Q: What does PET-OMAD-S (machine-learned potential) give for rhombohedral ordered Cd₀.₄Hg₀.₄Zn₀.₂Te in R3m, #160?
A: The volume is 33.1 Å³/atom.

Q: What does PET-OMAD-S+D3(BJ) (machine-learned potential) give for monoclinic ordered BiAsSe₀.₅Te₂.₅ in P2/m, #10?
A: The volume is 27.7 Å³/atom.

Task: estimate the PBE result for monoclinic ZrSiN₂O in Cc, #9.
Answer: volume 15.6 Å³/atom

Q: What does r²SCAN give for Na2BaCdSb2 in Pmc21?
A: The volume is 31.4 Å³/atom.

Q: What does PET-MAD-S 1.6 (machine-learned potential) give for HfTiS4 in Cmmm?
A: The volume is 21.0 Å³/atom.

Q: What does PBE give for monoclinic Al₂GaP₃O₁₂ in C2, #5?
A: The volume is 13.7 Å³/atom.

Task: estimate the PBE result for ecandrewsite (zinc metatitanate).
Answer: volume 10.7 Å³/atom

Task: estimate the PET-MAD-S 1.6 (machine-learned potential) result for monoclinic ordered CdSe₀.₂Te₀.₈ in Cm, #8.
Answer: volume 33.9 Å³/atom

Task: estimate the EAM (force field) result for trigonal Co₂AlPb₂ in P3̄m1, #164.
Answer: volume 21.7 Å³/atom

Task: estimate the PBE result for rhombohedral K₄ZnAs₂ in R3̄m, #166.
Answer: volume 37.5 Å³/atom
When it is measured, the volume is 36.67 Å³/atom (293 K, diffraction).

Q: What does LDA give for tetradymite-type Sb₂SeTe₂?
A: The volume is 29.5 Å³/atom.
Experiment gives it a volume of 30.32 Å³/atom (302 K, diffraction).

Task: estimate the PBE result for Al3GaO6 in R3.
Answer: volume 9.1 Å³/atom

Q: What does SevenNet-0 (machine-learned potential) give for monoclinic ordered Hf₀.₅Zr₀.₅O₂ in Pc, #7?
A: The volume is 11.5 Å³/atom.

Task: estimate the PBEsol result for tetragonal CoNi₂Si₆ in I4/mmm, #139.
Answer: volume 12.7 Å³/atom

Task: estimate the PBE+D3(BJ) result for orthorhombic ordered WS₁.₅Te₀.₅ in Pmn2₁, #31.
Answer: volume 19.2 Å³/atom

Task: estimate the SevenNet-0 (machine-learned potential) result for beta-Zn2V2O7 in C2/m.
Answer: volume 12.7 Å³/atom
When Zn2V2O7 (C2/m) is measured, the volume is 12.71 Å³/atom (diffraction).

Q: What does PBE+D3(BJ) give for rocksalt indium(II) telluride?
A: The volume is 29.6 Å³/atom.
Experiment gives InTe (Fm-3m) a volume of 29.22 Å³/atom (diffraction).

Q: What does PBE give for orthorhombic NbWMo in Cmcm, #63?
A: The volume is 16.5 Å³/atom.

Q: What does PET-OMAD-S (machine-learned potential) give for monoclinic ordered In₀.₅Ga₀.₁Al₀.₄P₀.₄As₀.₆ in Pm, #6?
A: The volume is 24.3 Å³/atom.

Task: estimate the MACE-MPA-0+D3(BJ) (machine-learned potential) result for wolframite InTaO4 in P2/c.
Answer: volume 12.3 Å³/atom
Measurements on InTaO4 (P2/c) find a volume of 11.98 Å³/atom (diffraction).

Q: What does SCAN give for Tl2TiF6 in P-3m1?
A: The volume is 15.9 Å³/atom.

Q: What does PBEsol give for Pb5S2Se2Te in R-3m?
A: The volume is 28.2 Å³/atom.

Task: estimate the PBE+D3(BJ) result for monoclinic MoSSe in Cm, #8.
Answer: volume 18.4 Å³/atom

Task: estimate the PET-MAD-S 1.6 (machine-learned potential) result for orthorhombic CuAl₄ in Immm, #71.
Answer: volume 14.8 Å³/atom